DFT results

Within HSE06, alpha-CdSO4 [Pmn21] (at 2 GPa) is found to have a calculated energy gap of 5.31 eV.
Cu3Sr [R-3m] was studied in LDA, where its calculated energy gap equals 0.00 eV.
In experiments on unstrained BAs (cubic, F-43m), the band gap is 1.81 eV. cubic boron arsenide [F-43m] (-2% uniaxial strain along [001]) was studied in GFN1-xTB (tight binding), where its calculated energy gap equals 0.96 eV.
Measurements on YC2 (I4/mmm) find a band gap of 0 eV (a metal, no gap). YC2 [Cmmm] was studied in BEEF-vdW, where its calculated energy gap equals 0.00 eV.
In experiments on unstrained Mg2SiO4 (forsterite, Pnma), the band gap is 8.7 eV (300 K, normal-incidence specular reflectance). Within PBEsol, magnesium orthosilicate [P-3m1] (+1% biaxial strain in the (0001) plane) is found to have a calculated energy gap of 4.59 eV.
AgCuLa2P4Zn2 [Cm] was studied in HSE06, where its calculated energy gap equals 0.61 eV.
Within SOGGA, ordered In0.25Al0.75Se [P63mc] (at 1.5 GPa) is found to have a calculated energy gap of 0.79 eV.
Al2BaO6Pb [R-3] was studied in PBEsol, where its calculated energy gap equals 2.58 eV.
Within PBEsol, AlCuNiTi [F-43m] (+0.5% biaxial strain in the (001) plane) is found to have a calculated energy gap of 0.00 eV.
Si5Ti3 [P-62m] (on the lattice of Sc3Si5) was studied in MS0, where its calculated energy gap equals 0.00 eV.
As3In7P2Sb2 [R3m] was studied in HLE17, where its calculated energy gap equals 0.00 eV.
AuCuGaInSeTe3 [P1] was studied in HSE06 (remark: doubtful: this method may have relaxed the cell to another structure than the given one), where its calculated energy gap equals 0.72 eV.